Task: estimate the BEEF-vdW result for Ba2B10O17 (P-1).
Answer: volume 11.3 Å³/atom
In experiments on it, the volume is 10.64 Å³/atom (296 K, diffraction).

Q: What does PBEsol give for ZnEu2Ge2OS6 (P-42_1m)?
A: The volume is 21.6 Å³/atom.

Q: What does PBE+D3 give for La5Si3 (I4/mcm)?
A: The volume is 26.7 Å³/atom.
Measurements on La5Si3 (I4/mcm) find a volume of 28.05 Å³/atom (diffraction).

Task: estimate the OFR2 result for L12 Pd3Fe.
Answer: volume 14.1 Å³/atom

Task: estimate the vdW-DF3-opt2 result for Ir2Ce (Fd-3m).
Answer: volume 18.1 Å³/atom

Q: What does revTPSS give for Ruddlesden–Popper Ti2Sr3O7?
A: The volume is 13.0 Å³/atom.
Measurements on it find a volume of 12.92 Å³/atom (diffraction).

Q: What does r2SCAN give for Fe2P-type Pt2Ge (P-62m)?
A: The volume is 15.5 Å³/atom.

Q: What does LAK give for Ba3InS4Cl (I4/mcm)?
A: The volume is 29.3 Å³/atom.
When it is measured, the volume is 27.93 Å³/atom (296 K, diffraction).

Task: estimate the HSE06 result for Heusler Ru2MnSi (Fm-3m).
Answer: volume 12.8 Å³/atom

Q: What does optB86b-vdW give for L12 IrMn3?
A: The volume is 12.2 Å³/atom.

Q: What does OFR2 give for cubic calcium difluoride?
A: The volume is 13.2 Å³/atom.
In experiments on it, the volume is 13.59 Å³/atom (diffraction).

Q: What does BLYP give for Mn7SiO12 (I4_1/acd)?
A: The volume is 10.9 Å³/atom.
Measurements on it find a volume of 10.33 Å³/atom (diffraction).

Q: What does optB86b-vdW give for orthorhombic YFO?
A: The volume is 11.1 Å³/atom.
Experimentally, it has a volume of 11.19 Å³/atom (diffraction).

Q: What does vdW-DF3-opt2 give for corundum-type divanadium trioxide?
A: The volume is 9.5 Å³/atom.
As measured, it has a volume of 9.86 Å³/atom (diffraction).

Task: estimate the r2SCAN+D3 result for BaCuSeF (P4/nmm).
Answer: volume 20.1 Å³/atom

Q: What does r2SCAN give for beta-tripotassium hexafluoroaluminate?
A: The volume is 15.1 Å³/atom.